Ra2TiO4 in I4/mmm, tetragonal by a calculation of effective masses (r²SCAN on HSE06's structure, without spin-orbit coupling) -> averaged hole mass from the r2SCAN meta-GGA 1.24 m0, conduction-band density of states effective mass 2.12 m0, minimum directional electron effective mass 0.52 m0, splitting between the lowest and next conduction bands at the conduction band minimum 1.09 eV, hole DOS mass 3.14 m0, smallest principal effective mass of holes 0.94 m0
La4B2N5 in C2/m by r²SCAN+rVV10 -> degree of current spin polarization (negative when minority-spin dominated) 0.0 %, rms electron velocity at the Fermi level 4.56 10⁵ m/s, minimum plasma frequency over all directions 1.07 eV, bulk resistivity times mean free path, ρ_0λ 56.9 10⁻¹⁶ Ω m², ρλ along the best axis 29.1 10⁻¹⁶ Ω m², ρλ along the worst axis 175.5 10⁻¹⁶ Ω m²
KIn(OH)4 in I-4 by r²SCAN, of the electrons alone, at long wavelengths -> optical index n 1.500, Δn 0.016
Pd2AgH2 in I4/mmm, tetragonal by r²SCAN -> atomic volume 10 Å^3/atom
Cs2LiLuBr6 in Fm-3m, cubic by r²SCAN+rVV10 -> formation energy -2.1 eV atom⁻¹
CaTaN2 in R-3m, rhombohedral by r²SCAN -> formation energy -1.4 eV atom⁻¹; vs measured: formation enthalpy -643.7 kJ/mol (powder, high-temperature oxide melt drop solution calorimetry)
NaBiF4 in I4_1/a, tetragonal by r²SCAN -> highest hole effective mass in any crystal direction 5.95 m0, vertical energy spacing from the valence band edge to the next band below 0.75 eV, closest approach in energy of the next band to the lowest conduction band in the vicinity of the CBM 0.72 eV, minimum energy spacing between the highest and second-highest valence bands near the band edge 0.15 eV, max(⟨m_e*⟩, ⟨m_h*⟩) 4.46 m0, heavier-to-lighter carrier mean effective mass ratio 3.75
K2MgH4 in I4/mmm, tetragonal by r²SCAN -> magnetic moment per atom 0.0 μB per atom
VO2F in Pna2_1, orthorhombic by r²SCAN+rVV10 (remark: without LO-TO splitting) -> maximum zone-center phonon frequency (no LO-TO splitting) 1057 cm-1
CsScSn2O6 in C2/m, monoclinic by r²SCAN+rVV10 -> formation energy -2.4 eV atom⁻¹
Na2AlO2 in R-3m, rhombohedral, wavelength: 633, thickness: 10 by GGA-PBEsol -> lowest of the three principal plasma energies 0.22 eV, intermediate-to-maximum principal plasma frequency ratio 1, width of the transparency window above the lowest plasmon 4.54 eV, optical reflectivity at a wavelength of 633 nm 66 %, plasmonic figure of merit −ε′/ε″ at 633 nm 0.00, lightness index L* 83
Zr3Re3SiP2 in P-62m, hexagonal by GGA-PBEsol -> resistivity of a square wire of width 8 nm at 300 K 42.6 μΩ cm
Cs2Pd3Te4 in Fmmm, orthorhombic by r²SCAN+rVV10 -> low-frequency dielectric constant 11
NaCaTa2O6 in Amm2, orthorhombic by r²SCAN+rVV10, from the optical spectrum -> ω_p,intra 2.62 eV
Li2TmTl5 in P4/mmm, compare: mixture by RPBE (remark: 4f levels left out) -> volume V from the Hammer–Hansen–Nørskov functional (RPBE) 25.67 Å^3/atom, energy of formation E_f at the RPBE level -0.133 eV atom⁻¹
Ta3Be2 in P4/mbm, tetragonal by GGA-PBE -> theoretical density 13.11 g/cm³, energy above the lowest-energy combination of other phases -4 meV/atom, cohesive energy E_c 6.55 eV atom⁻¹, DOS(E_F) 0.77 per eV per atom; vs measured: density 13.27 g/cm³ (X-ray density)
Mg3Co4Si4 in I-43m, cubic by GGA-PBEsol -> atomic volume 15 Å^3/atom
Na2HgO2 in I4/mmm by r²SCAN -> theoretical density 6.10 g/cm³, energy above the lowest-energy combination of other phases -144 meV/atom
CuAuCl4 in C2/c, monoclinic by rev-vdW-DF2 -> magnetic moment per atom 0.0 μB per atom
YZnGa in P-3m1, trigonal by r²SCAN -> magnetic moment per atom 0.0 μB per atom
ZnIr2S4 in Fd-3m, cubic by r²SCAN+rVV10 -> formation energy -0.6 eV atom⁻¹
CsVO2(SeO3) in P2_1, monoclinic by r²SCAN (remark: without LO-TO splitting) -> maximum zone-center phonon frequency (no LO-TO splitting) 987 cm-1
Rb2KO(NO2) in I4cm, tetragonal by r²SCAN+rVV10 -> calculated smallest valence-to-conduction band separation at the same k-point 0.24 eV
AuCrS4 in P2/m, monoclinic by HSE06 -> max. atomic moment 2.83 μ_B, μ_0M_s 0.00 T, E(lowest non-FM order) − E(FM) -13 meV per magnetic atom